Computed values

1. Cu4CdHgBr8 (space group Amm2): DFT-r2SCAN cell volume per atom 27.3 Å³ per atom
2. lanthanum trifluoride (LaF3) (space group P63/mmc, #194): SevenNet-0 (machine-learned potential) cell volume per atom 14.0 Å³ per atom; vs observed: volume 13.70 Å³/atom (diffraction)
3. Au8Zn2Tl (space group C2/m, #12): DFT-r2SCAN cell volume per atom 18.1 Å³ per atom
4. Pb5HgS6 (space group C2/m, #12): PET-MAD-S 1.6 (machine-learned potential) cell volume per atom 25.9 Å³ per atom
5. Ga5AlP4Sb2 (space group P3m1): r²SCAN0 cell volume per atom 22.6 Å³ per atom
6. Ba2ZnSeO6 (space group Fm-3m, #225), +1.2% strain applied along the [001] axis: DFT-HSE06 cell volume per atom 12.7 Å³ per atom
7. SrAg6As2 (space group P4/mmm, #123), at 3 GPa: OFR2 cell volume per atom 18.8 Å³ per atom
8. K2PbSnGeTe4 (space group Cm, #8): DFT-PBEsol cell volume per atom 33.3 Å³ per atom
9. Sc8B2N2Se3S (space group C2/m, #12): PET-OMAD-S (machine-learned potential) cell volume per atom 15.8 Å³ per atom
10. BaSr5Au4Zn4As8 (space group C2/m, #12), at 0.5 GPa: SevenNet-0 (machine-learned potential) cell volume per atom 24.9 Å³ per atom
11. Co2Ga2Ge (space group P-3m1, #164), biaxial ε∥ = -2%, (0001) plane: N12 cell volume per atom 12.9 Å³ per atom
12. PdPtBi2O8 (space group P2/m, #10), biaxial ε∥ = -1%, (100) plane: DFT-PBEsol cell volume per atom 12.8 Å³ per atom
13. BaCaTi2O6 (space group P4/mmm, #123): SevenNet-0 (machine-learned potential) cell volume per atom 12.4 Å³ per atom
14. ZrGa12 (space group Fm-3m, #225): DFT-PBEsol cell volume per atom 21.9 Å³ per atom
15. Cu3Li (space group Pm-3m, #221): optB86b-vdW cell volume per atom 11.8 Å³ per atom
16. Sc4AgNi2Cd (space group R-3m, #166): DFT-PBEsol cell volume per atom 17.8 Å³ per atom